Q: What does r²SCAN give for CaHf(BO3)2 in R-3?
A: The largest principal value of the r2SCAN BTE lattice thermal conductivity tensor at 300 K is 7.77 W/m-K.

Q: What does strained cells' stresses (r²SCAN+rVV10) give for ordered Ga0.5Al0.5Sb in R3m?
A: The longitudinal (P-wave) modulus fed into AMSET is 101 GPa.

Task: estimate the HSE result for NaAs in P2_12_12_1.
Answer: calculated minimum direct band gap 1.22 eV

Task: estimate the r²SCAN result for alpha-Ga2O3 in R-3c.
Answer: modulus of rigidity 104 GPa and modulus of elasticity 271 GPa
Experiment gives Ga2O3 (R-3c) a Young's modulus of 283.4 GPa (film, (0001) face, nanoindentation). Experiment gives Ga2O3 (β, C2/m) a shear modulus of 88 GPa (single crystal).

Task: estimate the r²SCAN result for AgCdAlTe3(001) surface in C222.
Answer: IP 5.22 eV

Q: What does Boltzmann equation in r²SCAN give for Sc2TeS2 in Fddd (temperature: 300)?
A: The average lattice thermal conductivity at 300 K from the Boltzmann transport equation with r2SCAN is 4.36 W/m-K, the minimum principal component of κph(300 K) from the BTE at the r²SCAN level is 3.38 W/m-K, the lattice thermal conductivity anisotropy ratio κ_max/κ_min at 300 K (BTE, r2SCAN) is 1.45, the average frequency-normalised phonon broadening at 300 K at the r2SCAN level is 1.6 % and the fraction of the phonon thermal conductivity carried by interband tunneling at 300 K (r2SCAN BTE) is 6.63 %.

Task: estimate the r²SCAN with the coupling to phonons result for FeB-type TiSi.
Answer: γ (r2SCAN, with SOC correction if any) 1.22 mJ/(mol K²)

Task: estimate the Boltzmann equation in r²SCAN result for ilmenite-type MgSnO3 in R-3.
Answer: fraction of the phonon thermal conductivity carried by interband tunneling at 300 K (r2SCAN BTE) 2.06 %, lattice thermal conductivity anisotropy ratio κ_max/κ_min at 300 K (BTE, r2SCAN) 1.07, minimum principal component of κph(300 K) from the BTE at the r²SCAN level 13.07 W/m-K, average phonon broadening relative to mode frequency at 300 K from the BTE with the r2SCAN functional 1.25 % and isotropic average of the lattice thermal conductivity at 300 K at the r2SCAN level 13.7 W/m-K
Measurements on MgSnO3 (phase not stated) find a thermal conductivity of 0.0808 W/(cm K) (321.7 K, bulk density 5.18 g/cm3, water absorption 0.26%).